NbIrSi [Imma, #74] | RPA@r2SCAN | E_f -0.7 eV per atom
Cd2SiGeP3As [P1, #1] | LDA | V/N 22 Å3/atom
SnGe5 [P2_1/m, #11], +1.5% biaxial (001) strain at constant perpendicular cell length | r2SCAN | density of states N(E) averaged over approximately EF ± 0.4 eV 0.055 states/eV per atom | elastic strain energy 4.674 meV/atom | average in-plane stress (σxx + σyy)/2 (tensile > 0) 2.196 GPa
Ta5Ni [P4/mmm, #123] | PBEsol | frequency of the lowest Γ-point optical mode (negative values denote imaginary frequencies) 62.12 cm^-1
chalcopyrite CuBS2, [110], [001] shear strain component = +1.12% | HSE06 | theoretical smallest valence-to-conduction band gap at the same k-point 2.766 eV | elastic strain energy 0.460 meV/atom | shearing stress 0.932 GPa; vs experiment: CuBS2 (I-42d): optical gap 3.61 eV (at an unstated temperature, by diffuse reflectance, on a powder)
Ti2Ni2SiGe [P21/m], at 12 GPa | SG4 | theoretical band gap 0.0 eV
Rb2AgBr7 [I4/mmm, #139] | r2SCAN | theoretical smallest valence-to-conduction band gap at the same k-point 0.648 eV
SnPtS2Se2 [Pm, #6] | evGW0@PBEsol | theoretical smallest valence-to-conduction band gap at the same k-point 1.087 eV
Mo3TaS7Te [Pm, #6] | optPBE-vdW | density of states N(E) averaged over approximately EF ± 0.4 eV 0.356 states/eV per atom
LaWO4 [C2/c] | r2SCAN | mean distance d_avg of the 4 nearest atoms from the W site 1.912 Å
CoAu3In4 [P-3m1, #164] | PET-OMat-S (machine-learned potential) | frequency of the lowest Γ-point optical mode (negative values denote imaginary frequencies) 44.28 cm^-1
Mg2SnSiN4 [I-4, #82], under uniaxial strain of +1% in the [001] direction | MACE-MPA-0 (machine-learned potential) | elastic strain energy 0.423 meV/atom | uniaxial normal stress (compression negative) 1.072 GPa
Ga3AlSe2S2 [P3m1, #156], +2.4% [1-100] uniaxial strain, lateral dimensions fixed | r2SCAN+D3(BJ) | electron effective mass 0.49 m_e
In4Al3P5As2 [R3m, #160] | PET-MAD-S 1.6 (machine-learned potential) | elastic constant C44 30.48 GPa | ν_VRH 0.285 | empirically predicted hardness HV 5.114 GPa | longitudinal wave velocity of the polycrystalline aggregate 5.204 km s⁻¹ | transverse elastic wave velocity in the polycrystal 2.855 km s⁻¹ | Debye temperature from elastic constants 328.0 K
Ti6RuCu [I4/mmm, #139] | r2SCAN | E_f -0.2 eV per atom
Ba2Sc2O5 [P4/mmm, #123], P = 6 GPa | r2SCAN | electron effective mass 0.71 m_e